DFT results

We ran HSE06 on a nanosheet of Bi2 Ge1 S2 Te2 (uniaxial strain ε_yy = +1.6%, y in-plane and ⊥ shortest lattice vector) and found that its calculated smallest direct gap is 1.553 eV.
We ran PBE+U on rhombohedral Ba3 Hg1 Mn1 O6 [R-3c, rhombohedral] and found that its lattice constant a is 10.16 Å and its lattice constant c is 12.06 Å.
We ran r2SCAN on rhombohedral O3 Sn1 Zn1 [R3c, rhombohedral] (+3% equibiaxial strain in (0001)) (remark: without LO-TO splitting) and found that its highest zone-center phonon is 662 cm⁻¹.
We ran PBEsol on cubic C1 La3 Pb1 [Pm-3m, cubic] and found that its density of states within about 0.2 eV of the Fermi level is 0.532 states/eV per atom.
When orthorhombic O5 Ta2 [Cmmm, orthorhombic] (under uniaxial strain of +3% in the [100] direction) is calculated with PBEsol, the longest distance from O to its first shell of neighbours is 2.166 Å and the mean transverse strain is -0.808 %.
When rhombohedral Al2 O6 Pb1 Sn1 [R3, rhombohedral] is calculated with MACE-MPA-0 (machine-learned potential), the volume is 11 Å³ per atom.
We ran MACE-MPA-0+D3(BJ) (machine-learned potential) on triclinic Ag2 Se4 Si1 Zn1 [P1, triclinic] and found that its formation energy is -0.3 eV per atom.
We ran PBEsol on hexagonal Cs5 Na1 Se3 [P-62m, hexagonal] (in the unit cell of Rb5NaSe3) and found that its calculated band gap is 1.3 eV.
We ran PBEsol on tetragonal O2 Sn1 [I4/mmm, tetragonal] and found that its volume is 29 Å³ per atom. In the lab, O2 Sn1 (P42/mnm) shows a volume of 11.92 Å³/atom (diffraction).
We ran PBEsol on orthorhombic ordered In0.4Al0.6P [Imm2, orthorhombic] (+2% equibiaxial strain in (100)) and found that its lattice constant a is 3.927 Å, its lattice constant b is 20.32 Å, its lattice constant c is 5.733 Å, its density is 3.379 g/cm³, its mean distance to the nearest neighbour is 2.422 Å and its shortest distance from P to its first shell of neighbours is 2.387 Å.
We ran rVV10 on rhombohedral Pb1 Te3 Ti1 [R3m, rhombohedral] and found that its density of states within about 0.2 eV of the Fermi level is 0.536 states/eV per atom.
We ran PBEsol on rhombohedral ordered Sc0.6In0.4N [R-3m, rhombohedral] (under uniaxial strain of -1% in the [0001] direction) and found that its mean transverse strain is 0.207 %.
When cubic Mn1 S2 [Pa-3, cubic] (FM) is calculated with r2SCAN (remark: doubtful: the average over energy may be far from the value at the Fermi level itself, and can even change the other way), the density of states within about 0.4 eV of the Fermi level is 0.314 states/eV per atom.
When hexagonal C1 Ge5 [P-62m, hexagonal] is calculated with MACE-MPA-0 (machine-learned potential), the volume is 19 Å³ per atom.
We ran PBE on orthorhombic Au1 Cl3 Cs1 Cu1 [Ama2, orthorhombic] and found that its lattice constant a is 5.933 Å, its lattice constant b is 14.02 Å, its lattice constant c is 9.224 Å, its density is 4.326 g/cm³, its mean distance to the nearest neighbour is 2.548 Å and its shortest distance from Cu to its first shell of neighbours is 2.263 Å.
When monoclinic ordered Ga0.75Al0.25N [Cm, monoclinic] (Cm chemical order, 29% hetero-pairs) is calculated with PET-MAD-S 1.6 (machine-learned potential), the energy relative to the Cm order with 33% unlike pairs is -0.498 meV/atom.
When Cu2GaAlS4 [I-4] is calculated with vdW-DF2, the volume is 21 Å³ per atom.
When cristobalite-type GeO2 [P4_12_12, tetragonal] is calculated with PBEsol, the volume is 15 Å³ per atom. In experiments on GeO2 (P42/mnm), the volume is 9.23 Å³/atom (diffraction).
When rhombohedral Sb1 Sc1 Se1 Te2 [R3m, rhombohedral] (-2% equibiaxial strain in (0001)) is calculated with PBE+D3(BJ), the volume is 27 Å³ per atom.
We ran PBE on B1 LaAs and found that its lattice constant a is 6.192 Å, its density is 5.981 g/cm³, its mean distance to the nearest neighbour is 3.096 Å, its shortest distance from As to its first shell of neighbours is 3.096 Å and its longest distance from As to its first shell of neighbours is 3.096 Å. When LaAs (Fm-3m) is measured, a = 6.137 Å (NaCl type).
We ran PBE on rhombohedral Cd1 O3 Sn1 [R32, rhombohedral] and found that its calculated band gap is 0.5 eV. Measurements on Cd1 O3 Sn1 (Pnma) find an optical gap of 3.0 eV (at an unstated temperature).
When rhombohedral ordered In0.5Ga0.5S [R3m, rhombohedral] is calculated with PBEsol+D3(BJ), the electron effective mass is 0.15 electron masses.
When CaPt2Cd [Fm-3m] is calculated with optB88-vdW, the formation energy is -0.6 eV per atom.
We ran PBEsol on CaPd5 [P6/mmm] and found that its lowest optical phonon at the zone centre (negative if imaginary) is 51.05 cm⁻¹.